crystal & space group & system & functional & remark & result & expt. \\
\hline
WS2 & - & sheet, two layers, parallel, S over a hollow & r2SCAN+rVV10 & - & interlayer binding energy of the bilayer 0.342 J/m² & - \\
ordered Rb0.5K0.5Cl & P4/mmm & superlattice with 2/2 periodicity & PET-OMAD-S (machine-learned potential) & - & polycrystalline shear modulus in the Voigt-Reuss-Hill approximation 10.71 GPa; Young's modulus E in the Hill approximation 27.36 GPa; isotropic Poisson ratio (VRH) 0.277; polycrystalline longitudinal elastic wave velocity vl 3.446 km s⁻¹; isotropic aggregate VS 1.914 km s⁻¹; Debye temperature (elastic) 209.6 K & Rb0.5K0.5Cl (alloy, rock salt, Fm-3m): shear modulus 8.34 GPa (300 K, Hill average from single-crystal constants, resonance), Poisson's ratio 0.288 (300 K, Hill average from single-crystal constants, resonance), longitudinal speed of sound 3.393 km/s (300 K, Hill average from single-crystal constants, resonance), transverse speed of sound 1.851 km/s (300 K, Hill average from single-crystal constants, resonance), Debye temperature 191 K (300 K, from elastic constants, Hill average from single-crystal constants, resonance) \\
Ga2NP & R3m & - & HSE06 & - & theoretical energy gap 0.00 eV & - \\
Ba2Ag2BiAs & P-6m2 & 1 + 1 superlattice & r²SCAN & - & volume per atom 30.7 Å3/atom & - \\
IrO2 (iridium dioxide) & - & 2D form, untwisted bilayer, O over a subsurface O site of the other layer & r2SCAN+D3(BJ) & - & work function Φ 6.68 eV & - \\
AlGa2InAs2P2 & Pm & superlattice with 2/2 periodicity & PBE & - & electron effective mass 0.08 m0 & - \\
Pb4GeCSn2 & P-4m2 & superlattice with 2/2 periodicity & PBEsol & doubtful: differences from other cells or methods may come from unequal k-meshes, smearings or other settings & electronic density of states near the Fermi level (within about 0.4 eV) 0.429 states/eV per atom & - \\
zinc-blende AlAs & F-43m & - & PET-OMAD-S+D3(BJ) (machine-learned potential) & - & volume per atom 22.2 Å3/atom & volume 22.67 Å³/atom (diffraction) \\
TiMo2RuN2 & Imm2 & - & PET-OMAD-S (machine-learned potential) & - & E_f -0.58 eV atom⁻¹ & - \\
HfSeTe & - & sheet, two layers, turned 180°, Te over Se & PBE+rVV10L & doubtful & work function Φ 4.86 eV & - \\
GaScS3 & - & 2D form & LDA & doubtful & CBM depth below vacuum 4.27 eV & - \\
M'-type yttrium tantalate & - & - & PBEsol & - & reciprocal of the direction-averaged inverse hole effective mass 1.855 m0 & - \\